Calculated properties

When antifluorite Li2Se is calculated with vdW-DF-C09, the calculated bandgap is 3.21 eV. When zinc-blende ZnS in F-43m is calculated with PBE+D4+U, the calculated bandgap is 2.63 eV. In experiments on ZnS (F-43m), the band gap is 3.6 eV (sphalerite, at Γ). We ran r²SCAN on rhombohedral MoTiC2 in R-3m, #166 (lattice fixed to that of MoVC2) and found that its calculated bandgap is 0.00 eV. We ran HSE06@PBE on α-B6O and found that its calculated bandgap is 2.83 eV. We ran HSE06@PBE on defect chalcopyrite HgAl2Se4 and found that its calculated bandgap is 2.40 eV. When cubic HfPt2Sn in Fm-3m, #225 (lattice fixed to that of HfNi2Sn) is calculated with r²SCAN, the calculated bandgap is 0.00 eV. We ran HSEsol on antifluorite Mg2Si (uniaxial [111] strain of +3%, laterally clamped) and found that its calculated bandgap is 0.45 eV. As measured, unstrained Mg2Si (Fm-3m) has a band gap of 0.77 eV (extrapolated to 0 K). When trigonal InAlN2 in P3m1, #156 (+0.8% (0001) biaxial strain) is calculated with WC, the calculated bandgap is 0.95 eV. Experiment gives Al0.5In0.5N (alloy, wurtzite, P63mc) an optical gap of 2.56 eV (film, sputtered on sapphire, degenerate n-type 10^20-10^21 cm-3, Burstein-Moss shifted). When rhombohedral RbBiS2 in R-3m, #166 is calculated with HSE06@PBE, the calculated bandgap is 2.04 eV. Measurements on it find a band gap of 1.36 eV (300 K, thermal gap). We ran r²SCAN on cubic Pd3Rh in Pm-3m, #221 and found that its calculated bandgap is 0.00 eV. When tetragonal InGa3As4 in P-4m2, #115 is calculated with GW (G0W0@PBE), the calculated bandgap is 0.85 eV. Experimentally, In0.25Ga0.75As (alloy, F-43m) has a band gap of 1.18 eV (film, strained on GaAs, optical measurement). We ran LAK on graphite (C) in P6_3/mmc, #194 and found that its calculated bandgap is 0.00 eV. When it is measured, the band gap is 0.0 eV (graphite, 0 K). We ran HSE on rhombohedral AlGaN2 in R-3m, #166 and found that its calculated bandgap is 3.73 eV. We ran HSE06@PBE on orthorhombic HInO2 in Pmn2_1, #31 and found that its calculated bandgap is 3.58 eV. Measurements on HInO2 (Pmn21) find an optical gap of 3.7 eV (at an unstated temperature, by diffuse reflectance, on a powder). When orthorhombic BP in Fmm2, #42 is calculated with HSE, the calculated bandgap is 0.44 eV. Measurements on BP (F-43m) find a band gap of 2.0 eV (300 K). When tetragonal CdZnSe2 in P-4m2, #115 (uniaxial strain ∥ [001]: -2%) is calculated with WC, the calculated bandgap is 0.73 eV. Experimentally, unstrained CdZnSe2 (alloy, F-43m) has a band gap of 2.1 eV (experimental value quoted from Adachi's 2009 compilation).